- SrAl2Te4 in I422: HSE06+D3 net moment 0.00 μB per atom
- YRe2SiC in Cmcm: r2SCAN net moment 0.00 μB per atom
- IO3 in P-1: r2SCAN+D4 net moment 0.00 μB per atom
- Mg2Ga2Se4S in P-3m1: r2SCAN+rVV10 net moment 0.00 μB per atom
- AgCd2AlSe4 in Pmn21: HSE06+D3 net moment 0.00 μB per atom
- double perovskite LiLa2RuO6: PBEsol net moment 0.00 μB per atom
- Gd2O2(CO3) in Cmcm: r2SCAN net moment 0.00 μB per atom
- Li2GeO3 in Cmc21: HSE06+D3 net moment 0.00 μB per atom
- Y7Rh2Te2 in Imm2: r2SCAN net moment 0.00 μB per atom
- SrLaMgSbO6 in Pc: r2SCAN net moment 0.00 μB per atom
- AlGeTe in R-3m: optB88-vdW net moment 0.00 μB per atom
- La2AgZn5 in Cmcm: r2SCAN net moment 0.00 μB per atom
- SbTeSe4 in P-1: r2SCAN+rVV10 net moment 0.00 μB per atom
- Cd2Zn3S5 in R3m: r2SCAN+rVV10 net moment 0.00 μB per atom
- Cs2BaP2O6 in R-3m: r2SCAN net moment 0.00 μB per atom
- GeI3Br4 in Amm2: r2SCAN+rVV10 net moment 0.00 μB per atom
- Nd2RhGe3 in Pmm2: r2SCAN (remark: 4f moments left out) net moment 0.00 μB per atom
- CsHgHF6 in Cm: r2SCAN net moment 0.00 μB per atom
- Sr17MgCu18P18 in P-3m1: HSE06 net moment 0.00 μB per atom
- CuAl2Cr3S8 in R3m: r2SCAN net moment 0.00 μB per atom
- Bi4MgTe7 in P-3m1: HSE06+D3 net moment 0.00 μB per atom
- Ca4ZrN4 in P-1: r2SCAN+rVV10 net moment 0.00 μB per atom
- CuAu-I ordered InGaAs2 in P-4m2: r2SCAN net moment 0.00 μB per atom
- Ag4VO4 in I-4: r2SCAN net moment 0.00 μB per atom
- PrRuSi in P4/nmm: r2SCAN (remark: 4f moments left out) net moment 0.00 μB per atom
- BaNd2CoO5 in Immm: HSE06 (remark: 4f moments left out) net moment 0.00 μB per atom
- AgCu3Ga4Te8 in P1: r2SCAN+rVV10 net moment 0.00 μB per atom
- CeAuSb2 in P4/nmm: r2SCAN+rVV10 (remark: the magnetic order is undecided) net moment 0.20 μB per atom [expt.: saturation moment per atom 0.41 μB (single crystal, in a saturating field, along c, saturation magnetization near 7 T along the easy c axis)]
- Zn3SeS2 in Cc: r2SCAN net moment 0.00 μB per atom
- Y2O2(SeO3) in P21/c: r2SCAN net moment 0.00 μB per atom
- LiLa(CN2)2 in P21/m: HSE06 net moment 0.00 μB per atom
- HgXe7I8F56 in C2/m: r2SCAN+rVV10 net moment 0.00 μB per atom